crystal, symmetry, lab value, theory, remark, volume [Å³ per atom]
Cr3Pd7, C2/m, -, r2SCAN meta-GGA, not the ground state, 14.8
ScInZnSe3, P21/m, -, GGA-PBEsol, -, 24.4
Hf₅ZrRu₆, "Cmmm, No. 65", -, PET-OMat-S (machine-learned potential), -, 17.1
In₂GaAs₂Sb, "C2/m, No. 12", -, r2SCAN meta-GGA, -, 23.3
Zr₃PtRhPdAlIn₂, "Pm, No. 6", -, GGA-PBEsol, -, 18.3
In₂Al₆As₆BiSb, "Cm, No. 8", -, r2SCAN meta-GGA, -, 26.1
cobalt, "P6/mmm, No. 191", Co (Fm-3m): volume 11.17 Å³/atom (diffraction), GGA-PBEsol, -, 10.5
B2 NiMn, -, volume 13.23 Å³/atom (diffraction), PET-OMat-S (machine-learned potential), -, 12.4
CsRbNa₂SeS, "Imm2, No. 44", -, r2SCAN meta-GGA, -, 30.8
Cd₂HgTe₃, "Cc, No. 9", -, SevenNet-0 (machine-learned potential), -, 36.6
InGeTe₃, "P3̄1m, No. 162", -, HSE06+D3(BJ), -, 29.7
Y2Al3Si2, C2/m, "volume 19.11 Å³/atom (293 K, diffraction)", GGA-PBEsol, -, 18.7
Y4PtZn2Al, R-3m, -, r2SCAN meta-GGA, -, 22.4
zinc telluride, "P6₄22, No. 181", ZnTe (F-43m): volume 28.08 Å³/atom (diffraction), r2SCAN meta-GGA, -, 25.9
FeNi3P2, C2/c, -, r2SCAN meta-GGA, -, 11.1
NbW₃, "Immm, No. 71", -, r2SCAN+SOC, -, 16.3
Au₂Ag₃In₂, "C2/m, No. 12", -, r2SCAN meta-GGA, -, 18.8
zinc selenide, "P4₂/mnm, No. 136", ZnSe (F-43m): volume 22.76 Å³/atom (diffraction), GGA-PBEsol, -, 23.5
BiSO, I4/mmm, -, MACE-MPA-0 (machine-learned potential), -, 19.0
LaH₂I, "P3̄m1, No. 164", -, DFT-LDA, -, 19.4
AlInGa6As2Sb6, Cm, -, PET-MAD-S 1.6 (machine-learned potential), -, 28.2
Ti₂NbPt₃, "Imma, No. 74", -, r2SCAN meta-GGA, -, 15.6
strontium orthosilicate, "Fddd, No. 70", -, rigid-ion Morse (force field), -, 15.6
Cd₄Au₄In₃Sn, "P4̄3m, No. 215", -, MS-PBEl, -, 23.0